[PET-OMAD-S+D3(BJ) (machine-learned potential)] CdHg2Zn2Te5 in No. 44: bulk modulus = 49 GPa
[HSE03] YCrAsS in No. 129: calculated band gap = 0.00 eV
[WC] MoIr in P-6m2: density of states within about 0.2 eV of the Fermi level = 0.779 states/eV per atom, mean Fermi velocity = 5.750 10⁵ m/s
[PBEsol] Al2PAs in No. 160: formation energy = -0.50 eV per atom
[PBEsol] CsBr2F in No. 123 (remark: without LO-TO splitting): highest zone-center phonon = 275 cm⁻¹
[PET-OMat-S (machine-learned potential)] DyLaRu6C4 in No. 191, ε_biax = +2.4% in the (11-20) plane: energy relative to the unstrained cell = 21.69 meV/atom, mean in-plane stress, positive in tension = 10.76 GPa
[RPBE] FeCoPd in P3m1: density of states within about 0.2 eV of the Fermi level = 1.168 states/eV per atom, mean Fermi velocity = 2.434 10⁵ m/s, spin polarisation near the Fermi level = -74.25 %, largest spin moment on one atom = 2.762 μB
[PBE] B5N2As3 in No. 44, pressurized to 4 GPa: longest distance from B to its first shell of neighbours = 1.760 Å, change in volume = -2.120 %
[PBE] Cs2AgBiBr6 in P4/mmm, P4/mmm order with 67% unlike pairs: volume = 38.4 Å³ per atom
[PBE] Sr2HfTiO6 in No. 83, ε_biax = -0.75% in the (001) plane: hole mass (harmonic mean over directions) = 1.264 m_e, energy relative to the unstrained cell = 1.517 meV/atom, mean in-plane stress, positive in tension = -2.265 GPa
[PBE] FePt3 in No. 123, ε_biax = +2.25% in the (001) plane: magnetic moment = 0.00 μB per atom; vs expt.: unstrained Fe0.25Pt0.75 (alloy, Fm-3m): saturation moment per atom 0.94 μB (4.2 K, magnetization)
[rigid-ion Morse (force field)] Ba2ZrSnO6 in No. 123: elastic constant C44 = 89.48 GPa, Poisson's ratio (Hill average) = 0.252, longitudinal speed of sound in a polycrystal = 6.692 km/s, transverse speed of sound in a polycrystal = 3.851 km/s, elastic Debye temperature = 523.0 K
[PBEsol] magnetite (Fe3O4) in No. 227, ε_biax = +0.8% in the (001) plane: density = 5.393 g/cm³, mean distance to the nearest neighbour = 1.908 Å, shortest distance from O to its first shell of neighbours = 1.861 Å, longest distance from O to its first shell of neighbours = 2.042 Å, strain normal to the (001) plane = -0.955 %; vs expt.: unstrained Fe3O4 (cubic, Fd-3m): density 5.17 g/cm³ (298 K)
[PET-OMat-S (machine-learned potential)] zinc-blende SiGe, sheared by +1.12% between the [110] and [001] axes (remark: without LO-TO splitting): highest zone-center phonon = 400 cm⁻¹; vs expt.: Si0.5Ge0.5 (diamond-type random alloy, Fd-3m): highest zone-centre phonon 490 cm⁻¹ (film, 300 K, Raman scattering)
[r2SCAN+D3(BJ)] As4SeO in No. 7, pressurized to 4 GPa: volume = 18.6 Å³ per atom
[PBE] ZrN in No. 225, with the lattice vectors of NbN (remark: doubtful): mean Fermi velocity = 11.12 10⁵ m/s
[MACE-MPA-0 (machine-learned potential)] Sn2S3Se in No. 8, ordered Cm structure with 38% unlike-atom pairs (remark: doubtful: it includes the strain energy of another functional's geometry): energy relative to the Cm order with 33% unlike pairs = -4.601 meV/atom
[RPBE] InGaTe2 in No. 166: density of states within about 0.2 eV of the Fermi level = 0.419 states/eV per atom, mean Fermi velocity = 9.327 10⁵ m/s
[LDA] Hf2VNb3N6 in No. 156: volume = 10.3 Å³ per atom
[PBE+D3(BJ)] PtS2 in No. 164, ε_biax = -0.8% in the (0001) plane: lattice constant a = 3.555 Å, lattice constant c = 4.726 Å, density = 8.319 g/cm³, mean distance to the nearest neighbour = 2.389 Å, shortest distance from Pt to its first shell of neighbours = 2.389 Å, longest distance from Pt to its first shell of neighbours = 2.389 Å; vs expt.: unstrained PtS2 (CdI2 type (C6), P-3m1): a = 3.54, c = 5.02 Å; unstrained PtS2 (P-3m1): density 7.85 g/cm³ (300 K)
[PBEsol] Mo2FeB2 in No. 127, +2% strain along [100], no Poisson relaxation: mean distance to the nearest neighbour = 2.123 Å, shortest distance from Mo to its first shell of neighbours = 2.316 Å, longest distance from Mo to its first shell of neighbours = 2.329 Å
[PBEsol] GaAlPAs in No. 25, ε_biax = +0.5% in the (001) plane: volume = 21.6 Å³ per atom
[PBE+U] CaNi2P2O8 in No. 147: volume = 13.6 Å³ per atom
[rev-vdW-DF2] SiGe2C in No. 160: volume = 16.0 Å³ per atom
[GLLB-SC] Sn3Ge3N8 in No. 146: calculated band gap = 1.46 eV
[PBEsol] BaGeO2S in No. 123 (remark: doubtful): density of states within about 0.2 eV of the Fermi level = 0.240 states/eV per atom
[MACE-MPA-0 (machine-learned potential)] Ni2CuAl3 in No. 6, ε_biax = +1.5% in the (100) plane: energy relative to the unstrained cell = 3.237 meV/atom, mean in-plane stress, positive in tension = 2.638 GPa
[PBE] K2WO4 in No. 227: hole mass (harmonic mean over directions) = 3.317 m_e
[rev-vdW-DF2] NiBrI in No. 160, ε_biax = +1.5% in the (0001) plane: largest spin moment on one atom = 1.238 μB, energy relative to the unstrained cell = 3.140 meV/atom, mean in-plane stress, positive in tension = 1.366 GPa
[GLLB-SC] AlNbO4 in No. 44, +3% biaxial strain parallel to (001), zero out-of-plane strain (remark: doubtful): electron effective mass = 1.99 electron masses
[HSE06] BaVS3 in No. 194: largest spin moment on one atom = 1.429 μB
[PBEsol] Mg3V2As3 in No. 155: density = 4.923 g/cm³, mean distance to the nearest neighbour = 2.613 Å, lattice constant a = 7.121 Å, lattice constant c = 9.205 Å, mean distance from the Mg site to its 14 nearest neighbours = 2.992 Å